First-principles data

When CrB2 in P63/mmc (at 8 GPa) is calculated with PBEsol, the volume is 7 Å³ per atom. Experimentally, CrB2 (P6/mmm) at ambient pressure has a volume of 7.82 Å³/atom (diffraction).
We ran r2SCAN+rVV10 on selenium disulfide in C2, monoclinic (-2% (010) biaxial strain) and found that its volume is 25 Å³ per atom.
We ran SevenNet-l3i5 (machine-learned potential) on Mn3FeSi4 in R3, rhombohedral and found that its volume is 11 Å³ per atom.
When PtIr7 in Cmmm, orthorhombic (+1.2% (010) biaxial strain) is calculated with r²SCAN, the volume is 15 Å³ per atom.
We ran MACE-MPA-0 (machine-learned potential) on In4PAs2Sb in Cm, monoclinic (-2.25% (001) biaxial strain) and found that its volume is 30 Å³ per atom.
We ran PBEsol on hexagonal tantalum disilicide and found that its volume is 14 Å³ per atom. As measured, TaSi2 (P6422) has a volume of 14.47 Å³/atom (diffraction).
We ran PBEsol on Zr2SnCaO6 in P4/mmm, tetragonal and found that its volume is 14 Å³ per atom.
We ran PET-MAD-S 1.6 (machine-learned potential) on ScCuSSe in Pmm2, orthorhombic and found that its volume is 22 Å³ per atom.